Computed values

BEEF-vdW predicts that Pt2PdNi4 (C2/m) (spins ferromagnetic) (remark: doubtful: it includes the strain energy of another functional's geometry) has an enthalpy of formation of 0.0 eV atom⁻¹.

r²SCAN predicts that a two-dimensional (2D) nanosheet of ordered PbSe0.5Te0.5 (remark: doubtful) has a directionally averaged hole effective mass (harmonic mean) of 0.155 m0.

optB88-vdW gives TaPdTe4 (Cm, #8) (with the lattice vectors of VPdTe4) a computed bandgap of 0.0 eV.

MACE-MPA-0 (machine-learned potential) gives Be2PbS3 (P-3m1, #164) (remark: without LO-TO splitting) an ω_max(Γ) of 324 cm^-1.

HISS gives Eu2MgZnAl6 (C222) (+3% biaxial strain in the (100) plane) a magnetic moment of 1.4 μ_B/atom.

GGA-PBEsol gives Ag4Al5 (P-1, #2) a DOS near E_F (about ±0.2 eV) of 0.296 states/eV per atom.

Measurements on MnPd3 (I4/mmm) find a volume of 14.83 Å³/atom (diffraction). GGA-PBEsol predicts that ZrAl3-type MnPd3 has a mean atomic volume of 14 Å^3/atom.

r²SCAN gives Nb6Ni3Pt (Amm2, #38) (at a pressure of 8 GPa) a cell parameter a of 4.030 Å, a length of lattice vector b of 3.631 Å, a unit-cell parameter c of 20.17 Å, a calculated density of 10.45 g/cm³, an average nearest-neighbour interatomic distance of 2.640 Å and an avg. NN distance at the Nb site (12 neighbors) of 2.788 Å.

GGA-PBEsol gives YLuAl2O6 (P-3m1, #164) a computed minimum direct energy gap of 3.849 eV.

r²SCAN+D3(BJ)-ATM gives C17H15NO4 (P1) an enthalpy of formation of -0.2 eV atom⁻¹.

In experiments on unstrained MoO3 (Pnma), the optical gap is 3.05 eV (approximate). HSE gives MoO3 (Cmcm) (+1% uniaxial strain along [010]) a computed bandgap of 1.1 eV.

HSE predicts that Sc2TaCo (Imm2, #44) (-1% equibiaxial strain in (010)) has a mean atomic volume of 18 Å^3/atom.

SCAN predicts that FeNi6Ge (P4/mmm) (+1.6% uniaxial strain along [001]) has a DOS near E_F (about ±0.2 eV) of 0.561 states/eV per atom, a spin polarisation near the Fermi level of -50.80 % and a max. atomic spin moment m_s of 3.214 μ_B.

GGA-PBEsol gives Pb3ZnS4 (R-3m, #166) an enthalpy of formation of -0.5 eV atom⁻¹.

rVV10 predicts that CAl4I6O (R3m, #160) has a m_e* of 0.77 m0.

optB88-vdW predicts that CoNi5 (C2/m) (-2% biaxial strain in the (001) plane) has a magnetic moment of 0.8 μ_B/atom.

r²SCAN gives zinc tantalate (ZnTa2O6) (C2, #5) (-2.4% equibiaxial strain in (001)) an elastic strain energy of 11.79 meV atom⁻¹ and an average in-plane stress (tensile positive) of -5.903 GPa.

BEEF-vdW predicts that MnNiGe4 (P4/mmm) has a magnetic moment of 0.5 μ_B/atom.

OFR2 gives V3Fe2Pt (P3m1, #156) (with the lattice vectors of Mn3Fe2Pt) a DOS near E_F (about ±0.2 eV) of 1.296 states/eV per atom.

HSE gives CuScOTe (P4/nmm, #129) a computed minimum direct energy gap of 1.959 eV.

GGA-PBEsol gives NbNi5 (F-43m, #216) (at a pressure of 6 GPa) a DOS near E_F (about ±0.2 eV) of 0.729 states/eV per atom.

HSE03 predicts that Mg2RhAl3 (R-3m, #166) has a min. optical phonon freq. at Γ (imag. as negative) of 98.73 cm^-1.

When La2NiO4 (P42/ncm) is measured, the ordered moment is 1.7 μB (for Ni, roughly). GGA-PBEsol gives HTT La2NiO4 a max. atomic spin moment m_s of 1.196 μ_B.

RPA@r²SCAN gives B4PAsSb2 (Amm2, #38) an enthalpy of formation of 0.1 eV atom⁻¹.

GGA-PBEsol gives SnGe2SiSe8 (P-4, #81) a cell parameter a of 5.822 Å, a unit-cell parameter c of 9.735 Å, a calculated density of 4.649 g/cm³ and an average nearest-neighbour interatomic distance of 2.353 Å.

MACE-MPA-0 (machine-learned potential) predicts that PdAg6Au2In3 (P3m1, #156) (remark: without LO-TO splitting) has an ω_max(Γ) of 135 cm^-1.

rVV10 gives C2As2F12N2Te4 (P2_1/c, #14) (at a pressure of 1 GPa) a m_e* of 1.46 m0.

GGA-PBEsol gives Zr4HfWN6 (C2/m, #12) (remark: without LO-TO splitting) an ω_max(Γ) of 766 cm^-1.

GGA-PBEsol predicts that IrNi2Si6 (I4/mmm, #139) has a mean atomic volume of 14 Å^3/atom.

GGA-PBEsol gives orthorhombic perovskite strontium zirconium oxide (Pnma, #62) (ε_biax = +3% in the (100) plane, all other strains zero) a computed bandgap of 3.5 eV.

Measurements on C16H11N3 (P-1) at ambient pressure find a volume of 9.89 Å³/atom (293 K, diffraction). HSE06+D3 predicts that C16H11N3 (P-1) (at 1 GPa) has a mean atomic volume of 9 Å^3/atom.

HSE gives silver iron disulfide (AgFeS2) (I-4, #82) a magnetic moment of 0.0 μ_B/atom.